formula	space group	system	experimental value	functional	remark	result
Ba2N	R-3m	(11-20) surface, 5.9 Å film	bulk Ba2N (R-3m): band gap = 0 eV (metallic, no gap)	LDA	-	calculated electronic band gap 0.0 eV
NiAs-type iron telluride	-	-	volume = 17.67 Å³/atom (diffraction)	CHGNet 0.3.0 (machine-learned potential)	-	atomic volume 18 Å³ per atom
ZrSc2Ru3P3	Amm2	-	-	PBE	-	avg. distance from Zr to its 11 NNs 2.848 angstrom
SnCuO2	P4mm	lithium on the copper site (Li_Cu), 1 in 8	-	r2SCAN	doubtful	electronic density of states near the Fermi level (within about 0.4 eV) 0.410 states/eV per atom
LaTi2BiO6	R32	nitrogen on the oxygen site (N_O) (3-fold site), 1 in 18	-	r2SCAN	-	a 5.686 angstrom; lattice constant c 13.21 angstrom; average bond length at the dopant site (2 nearest neighbors) 1.950 angstrom; change in average atomic volume 0.100 %
3R-molybdenum diselenide	R3m	free-standing 2D crystal, 1 layer	-	PBE	-	E_vac − E_VBM 5.3 eV
RuNiSi4	P4/mmm	-	-	PET-OMat-S (machine-learned potential)	-	modulus of rigidity (Hill average) 45.38 GPa; aggregate Young's modulus Y (VRH) 123.8 GPa; elastic modulus C11 218.3 GPa; elastic modulus C12 100.9 GPa; elastic modulus C13 131.8 GPa; elastic modulus C33 207.3 GPa
HfGeSi2O8	P21	-	-	PW91	doubtful: it includes the strain energy of another functional's geometry	formation energy referenced to the P21 phases of HfSiO4 and GeSiO4 5.539 meV atom⁻¹
Bi2S2Se	P2/m	-	-	optB88-vdW	-	enthalpy of formation -0.6 eV/atom
PbSiGe2	P3m1	(11-20) surface, 4.2 Å film	-	PET-OMAD-S (machine-learned potential)	-	E_surf 0.7 J/m2
Sb2Se2Te	R-3m	free-standing 2D crystal, 3 layers	-	LDA	-	calculated minimum vertical band gap 0.286 eV
NbW2CN2	C2	-	-	r2SCAN+D3(BJ)-ATM+SOC	-	electronic density of states near the Fermi level (within about 0.4 eV) 0.261 states/eV per atom
BaSrTi2O6	R3m	neutral Ti vacancy (site 2 of 2), 30-atom cell	Ba0.5Sr0.5TiO3 (alloy, Pm-3m): optical gap = 3.2 eV (film, spin-coated at 8000 rpm on Si, annealed at 850 C, Tauc plot from reflectance)	B3LYP	doubtful: the moment doesn't fit the electron count, so bands are partly filled on this k-mesh	calculated largest eigenvalue gap in the neighborhood of the Fermi level 1.389 eV; calculated highest occupied to lowest unoccupied eigenvalue gap 0.000 eV; net spin magnetization integrated over the cell 1 μB; max. atomic spin moment ms 0.898 μB
3R-MoS2	R3m	sheet, 3 layers	MoS2 (P63/mmc): electron affinity = 4 eV	LDA	doubtful	EA 4.3 eV
rutile (titanium dioxide)	-	(1 0 1) slab, 12.5 Å film	TiO2 (rutile, P42/mnm): mean surface energy = 2.2 J/m² (anhydrous surface)	PET-MAD-S 1.6 (machine-learned potential)	-	E_surf 1.3 J/m2
TiW	Cmmm	-	-	LDA	-	atomic volume 15 Å³ per atom
W2Mo2S3Se5	P3m1	neutral antisite tungsten on the molybdenum sublattice (W_Mo) (next to 3 S and 3 Se), 36-atom cell	-	PBE+D3(BJ)	-	mean outward displacement of first-shell atoms from the defect site 0.001 angstrom; maximum host-atom displacement Δr_max 0.006 angstrom
ScLiSn	F-43m	lead on the lithium site (Pb_Li), 1 in 8	-	revPBE	-	electronic density of states near the Fermi level (within about 0.4 eV) 0.363 states/eV per atom
Mg4Zn4Te7Se	Pm	-	-	PET-OMat-S+D3(BJ) (machine-learned potential)	-	atomic volume 30 Å³ per atom
ilmenite-type magnesium metastannate	R-3	(0001) slab, 19.0 Å film	-	BLYP+D3(BJ)	doubtful: it includes the strain energy of another functional's geometry	E_surf 1.6 J/m2
Si5C	P-6m2	neutral missing silicon atom (v_Si) (site 1 of 5), 36-atom cell	-	PBEsol	-	electronic density of states near the Fermi level (within about 0.4 eV) 0.224 states/eV per atom
InGa3SbP3	R3m	-	-	WC	-	atomic volume 24 Å³ per atom
MoPt2-type VPt2	-	(0 1 0) slab, 9.6 Å film	-	LDA	-	electronic density of states near the Fermi level (within about 0.2 eV) 1.240 states/eV per atom
B4N3P	R-3m	sheet, 3 layers	-	r2SCAN+D3(BJ)	-	calculated electronic band gap 3.1 eV
Li2AgIn2	R3m	-	-	PBE+D3	-	electronic density of states near the Fermi level (within about 0.4 eV) 0.220 states/eV per atom
TaMoSe3Te	P3m1	neutral missing selenium atom (v_Se) (site 2 of 3), 24-atom cell	-	rVV10	-	mean outward displacement of first-shell atoms from the defect site -0.035 angstrom; maximum host-atom displacement Δr_max 0.040 angstrom
MoN (molybdenum mononitride)	P6_3/mmc	neutral oxygen interstitial defect (O_i), 32-atom cell	-	PBE	-	electronic density of states near the Fermi level (within about 0.4 eV) 0.417 states/eV per atom
CaB6 (calcium hexaboride)	Pm-3m	-	volume = 10.21 Å³/atom (diffraction)	PBE	-	atomic volume 10 Å³ per atom
gallium antimonide-I	-	(1 1 0) slab, 4.3 Å film	electron affinity = 4.06 eV (single crystal, (110) face, photoelectric threshold minus gap)	LDA	-	EA 4.0 eV
YSc3InN5	R3m	oxygen on the nitrogen site (O_N) (site 4 of 5), 1 in 15	-	vdW-DF	doubtful: it includes the strain energy of another functional's geometry	substitution energy -2.7 eV
ordered Hf0.5Zr0.5	P-6m2	yttrium on the zirconium site (Y_Zr), under -3% of biaxial strain in the (0001) plane, 1 in 18	-	PBEsol	-	substitution energy 0.5 eV
GaBBi2	P3m1	neutral Ga vacancy, 36-atom cell, from the pure elements	-	PBEsol	doubtful: it includes the strain energy of another functional's geometry	formation enthalpy -0.4 eV